According to PET-MAD-S 1.6 (machine-learned potential), ZnCa4S5 (space group R-3m, no. 166) has a volume of 21.7 Å³ per atom.

In the lab, SnTi2 (P63/mmc) shows a volume of 17.81 Å³/atom (diffraction). At the LDA level, SnTi2 (space group P6_3/mmc, no. 194) shows a volume of 17.2 Å³ per atom.

At the PBEsol level, Sn2TiWSe8 (space group C2/m, no. 12) (+0.5% biaxial strain in the (001) plane) shows a volume of 24.8 Å³ per atom.

At the MS1 level, Sn2CrHf6 (space group P-62m, no. 189) shows a volume of 20.5 Å³ per atom.

At the r2SCAN level, SnTiPb2O6 (space group P4/mmm, no. 123) shows a volume of 12.9 Å³ per atom.

At the WC level, HfZrSi (space group I4/mmm, no. 139) shows a volume of 18.8 Å³ per atom.

According to PBEsol, Nb3S5 (space group P1, no. 1) has a volume of 17.6 Å³ per atom.

At the PET-MAD-S 1.6 (machine-learned potential) level, Ga6ScY (space group P4/mmm, no. 123) shows a volume of 18.1 Å³ per atom.

According to r2SCAN, Pt5W (space group P4/mmm, no. 123) (at 16 GPa) has a volume of 14.6 Å³ per atom.

At the HSE06 level, vacancy-ordered double perovskite Rb2SeBr6 (at 8 GPa) shows a volume of 25.9 Å³ per atom.

At the SevenNet-0 (machine-learned potential) level, Mo2Cu2O7 (space group P-1, no. 2) shows a volume of 12.9 Å³ per atom.

According to r²SCAN+D3(BJ), Zr2HfS3Se3 (space group Cm, no. 8) (-0.8% biaxial strain in the (001) plane) has a volume of 23.7 Å³ per atom.

At the PBEsol level, RuAl2 (space group Fddd) (+2% biaxial strain in the (001) plane) shows a volume of 14.1 Å³ per atom.

According to PBEsol, AlPt3 (space group I4/mmm, no. 139) has a volume of 14.7 Å³ per atom.

At the HSE06 level, InScAu2S4 (space group P222_1, no. 17) shows a volume of 24.8 Å³ per atom.

According to rev-vdW-DF2, PtSnTaS6 (space group P3m1, no. 156) has a volume of 20.4 Å³ per atom.

At the PBEsol level, Al6CuPt (space group P4/mmm, no. 123) (at 6 GPa) shows a volume of 14.3 Å³ per atom.

At the SCAN+rVV10 level, β1-AlCu3 (space group Fm-3m, no. 225) (+0.75% biaxial strain in the (110) plane) shows a volume of 11.9 Å³ per atom.

According to PET-OMAD-S (machine-learned potential), Ni2Sc2O7 (space group Fd-3m, no. 227) has a volume of 9.5 Å³ per atom.

At the optB88-vdW level, Sr2SnRuO6 (space group C2/m) shows a volume of 13.2 Å³ per atom.

At the PET-OMat-S (machine-learned potential) level, Rb3TcH6 (space group Fm-3m) shows a volume of 18.2 Å³ per atom.

At the HISS level, Nb4Hf3N7 (space group C2/m, no. 12) shows a volume of 11.1 Å³ per atom.

At the LDA level, C20F18 (space group C2, no. 5) shows a volume of 10.4 Å³ per atom.

Measurements on Ti (Im-3m) find a volume of 17.68 Å³/atom (298 K, diffraction). At the r²SCAN+SOC level, titanium (Ti) (space group Im-3m, no. 229) shows a volume of 17.2 Å³ per atom.